DFT results

With DFT-r2SCAN, we obtain for a Ge1 Y1 Zr1(100) slab in #129 (4.1 Å thick) a work function of 3.14 eV.
With r²SCAN+SOC, we obtain for a neutral Ba vacancy defect (VBa) (5-fold site) in Ba2 S1 in #129 (sulfur-rich, 24 atoms/cell) (remark: doubtful: it includes the strain energy of another functional's geometry) a formation energy of -0.30 eV.
Calculations on a substitutional In impurity at the Sn site (InSn) in La3 O3 Sn1 in #12 (substitution level 1/4) with GAM (remark: doubtful: it includes the strain energy of another functional's geometry) yield a substitution energy of 0.45 eV.
With r²SCAN+D4, we obtain for a substitutional N impurity at the O site (NO) in Ag1 O2 Rb1 in #15 (substitution level 1/16) a net spin moment of the cell of 1 μB and a largest spin moment on one atom of 0.786 μB.
Calculations on a La5 N1 S4(100) slab in #166 (13.6 Å thick) with BLYP yield a calculated band gap of 0.00 eV.
With rev-vdW-DF2, we obtain for a neutral Si-on-Pt antisite in PtNi2Si3 in R3m (24-atom cell, from the pure elements) (remark: doubtful: it includes the strain energy of another functional's geometry) a formation energy of 0.44 eV.
With TPSSh, we obtain for a substitutional S impurity at the O site (SO) (next to 2 Cd and 2 Sn) in Cd2 Mg1 O6 Sn3 in #1 (substitution level 1/12) a calculated widest gap near the Fermi level of 2.338 eV and a calculated gap between filled and empty levels of 2.338 eV.
With DFT-HSE06, we obtain for Al1 B8 In1 P6 Sb4 in #6 (remark: doubtful: it includes the strain energy of another functional's geometry) an energy of mixing from InB4P3Sb2 and AlB4P3Sb2 in the R3m structure of -2.727 meV/atom.
Calculations on a (111)-cut slab of In2 N1 Ti6 (around 10 Å in thickness, indices relative to the ordered structure's axes, outermost In exchanged for Al) with DFT-HSE06 yield a net magnetic moment of 0.46 μB per atom.
With r²SCAN+D3(BJ), we obtain for the (010) surface of Ag4SiSe4 in Cm (17.6 Å film) an ionization potential of 5.61 eV.
With r²SCAN+rVV10, we obtain for TiCo4Al5 in P4/mmm a density of states within about 0.4 eV of the Fermi level of 0.466 states/eV per atom.
Calculations on a neutral Nb vacancy defect (VNb) in Mo2 Nb1 Si8 W1 in #123 (relative to the pure elements, supercell of 48 atoms) with PET-MAD-S 1.6 (machine-learned potential) yield a formation energy of 4.68 eV.
With AK13, we obtain for Pb1 S1 Se1 Sn1 in #8 a calculated widest gap near the Fermi level of 1.527 eV and a calculated gap between filled and empty levels of 1.527 eV.
With DFT-r2SCAN, we obtain for a substitutional Bi impurity at the Si site (BiSi) (site 3 of 3) in Mg9 Si5 in #176 (substitution level 1/10) a substitution energy of 0.12 eV.
With vdW-DF-C09, we obtain for a neutral vanadium vacancy defect (Va_V) in Hf1 S6 V1 Zr1 in #146 (supercell size: 36 atoms) a density of states within about 0.4 eV of the Fermi level of 0.369 states/eV per atom, a net spin moment of the cell of 0.000 μB and a largest spin moment on one atom of 0.000 μB.
With optPBE-vdW, we obtain for a neutral Ba vacancy in BaCu2Al3 in Cmcm (24-atom cell) a density of states within about 0.4 eV of the Fermi level of 0.342 states/eV per atom.
With DFT-r2SCAN, we obtain for La3Ir3Ga2 in Cmcm a volume of 22.3 Å³ per atom.
Calculations on YSc3Te8 in C2 with optPBE-vdW (remark: doubtful: it includes the strain energy of another functional's geometry) yield a formation energy of -1.05 eV per atom.
With r²SCAN+SOC, we obtain for Y2Ir4RhB4 in Fmmm a density of states within about 0.4 eV of the Fermi level of 0.260 states/eV per atom.
With DFT-HSE06, we obtain for C15 NbCr2 in Fd-3m a volume of 13.5 Å³ per atom. Experiment gives it a volume of 14.13 Å³/atom (diffraction).
Calculations on an Al2 Ru1(101) slab in #139 (14.6 Å thick) with rMGGAC yield a work function of 4.39 eV.
With DFT-HSE06, we obtain for La1 Ru3 Ta2 in #123 (remark: doubtful: it includes the strain energy of another functional's geometry) a formation energy of -0.50 eV per atom.
Calculations on Hg1 Mg1 Te2 in #31 with DFT-HSE06 yield a volume of 34.5 Å³ per atom.
Calculations on C4 N1 Zr5 in #71 with DFT-r2SCAN yield a lattice constant a of 3.317 Å, a lattice constant b of 4.681 Å, a lattice constant c of 16.59 Å, a density of 6.681 g/cm³, a mean distance to the nearest neighbour of 2.325 Å and a shortest distance between two atoms of 2.309 Å.